Computed values

r2SCAN+rVV10 predicts that Sb_P (4-fold site) in Sr2MnPt7P3 [F222] (1 of 6 replaced) (remark: doubtful: it includes the strain energy of another functional's geometry) has a substitution energy of 1.34 eV.
LDA+U gives β-plutonium sesquioxide a largest local spin magnetic moment μ_spin of 4.247 Bohr magnetons. In the lab, it shows an ordered moment of 0.6 μB (for Pu, below 19 K, by neutron diffraction, on a polycrystal).
r²SCAN gives neutral V_As (site 4 of 5) in ordered InP0.375As0.625 [P3m1] (supercell size: 48 atoms, reference: pure elements) (remark: doubtful) a defect formation energy of 2.77 eV.
r²SCAN gives the (1 0 0) surface of tetragonal CsAuBr3 perovskite [I4/mmm] (t_film = 3.8 Å) an average nearest-neighbour interatomic distance of 2.695 Å, a slab thickness d between the centres of the outermost atoms of 3.473 Å and a min. internuclear distance of 2.392 Å.
SCAN gives FrHPo [Amm2] (remark: doubtful: it includes the strain energy of another functional's geometry) an E_form of -0.51 eV/atom.
DFT-LDA predicts that NiSeS5F2 [P1] has an E_form of -0.66 eV/atom.
GGA-PBEsol predicts that Ni substituting for Zn (site 3 of 5) in Ca2Zn7In [P-4m2] (3.57% Ni) has a density of states N(E) averaged over approximately EF ± 0.4 eV of 0.464 states/eV per atom.
r2SCAN+D3(BJ)-ATM gives Re_Nb in wolframite-type scandium niobate [P2/c] (with 25% rhenium) a total spin moment per cell of 2 Bohr magnetons and a largest local spin magnetic moment μ_spin of 1.014 Bohr magnetons.
HSE predicts that the (0 1 0) surface of MgCd2S3 [Cmc2_1] (t_film = 3.5 Å) has a theoretical band-gap energy of 3.55 eV.
r²SCAN predicts that the (101) surface of CoAg2Cu2 [I4/mmm] (8.1 Å film) has a surface energy σ of 1.60 J m-2.
GGA-PBEsol gives the (1 0 0) surface of Fe5B2 [Cmmm] (t_film = 7.2 Å) a workfunction of 4.47 eV.
HSE06+D3 predicts that a nanosheet of cadmium iodide (CdI2) [P-3m1] (layer count 3) has a theoretical Eg^dir of 3.508 eV. Experiment gives CdI2 (P63mc) a smallest direct gap of 3.8 eV (at an unstated temperature, by optical reflectivity, on a single crystal).
HSE gives Au4Cu5Zn [C2/m] a theoretical band-gap energy of 0.00 eV.
GGA-PBEsol gives ordered Sc2In0.5Al0.5 [P-6m2] a min. optical phonon freq. at Γ (imag. as negative) of 77.35 cm-1.
HSE gives Sb_Sn in ordered Sn0.2Ge0.2Si0.6 [R-3m] (1 of 6 replaced) a theoretical width of the largest electronic gap close to EF of 0.437 eV and a theoretical HOMO-LUMO gap of 0.000 eV.
r2SCANh gives neutral V_O (site 1 of 3) in ZnCrPO5 [P-1] (32 atoms/cell) a theoretical width of the largest electronic gap close to EF of 2.871 eV, a theoretical HOMO-LUMO gap of 2.871 eV, a total spin moment per cell of 0.000 Bohr magnetons and a largest local spin magnetic moment μ_spin of 2.604 Bohr magnetons.